Calculated properties

compound; space group; system; experiment; method; remark; result
RbCdInI6; P312; -; -; r²SCAN; -; calculated E_gap 2.16 eV
Pd2Au2Zn; I4/mmm; -; -; r²SCAN+SOC; -; N(E) within ~0.2 eV of EF 0.255 states/eV per atom
L10 AuCu; P4/mmm; -0.8% uniaxial strain along [001]; -; GGA-PBEsol; -; lowest ω_opt(Γ) (< 0 if imaginary) 145.7 cm⁻¹
Sb; C2/m; -; Sb (R-3m): volume = 29.99 Å³/atom (78 K, diffraction); r²SCAN+D4; -; mean atomic volume 30.9 Å³/atom
PbB2ZrO6; R-3; -; -; SevenNet-l3i5 (machine-learned potential); -; formation enthalpy -2.49 eV per atom
La6AlInC2; Fm-3m; -; -; GGA-PBEsol; -; "N(E) within ~0.4 eV of EF 0.807 states/eV per atom; Voigt–Reuss–Hill shear modulus 35.75 GPa; E_VRH 89.44 GPa; max. Γ phonon freq. (computed cell) 387.1 cm⁻¹; polycrystalline Poisson's ratio ν (Hill average) 0.251; vL (polycrystal) 4.206 km/s"
CsMgCuSe2; Cmme; -; -; LDA; -; mean atomic volume 26.4 Å³/atom
MgZrZn; P4/nmm; -; -; HSE; without LO-TO splitting; maximum zone-center phonon frequency (no LO-TO splitting) 233 cm⁻¹
In2NAs; Pmc21; -; -; r²SCAN-L; -; N(E) within ~0.2 eV of EF 0.058 states/eV per atom
ZrSe2; R-3m; -; -; BEEF-vdW; -; lowest ω_opt(Γ) (< 0 if imaginary) 89.10 cm⁻¹
K2LiAgThO4; Cm; -; -; HSE; without LO-TO splitting; maximum zone-center phonon frequency (no LO-TO splitting) 626 cm⁻¹
Ta2Nb4AsP5; Cm; -; -; AM05; doubtful: it includes the strain energy of another functional's geometry; formation enthalpy -1.00 eV per atom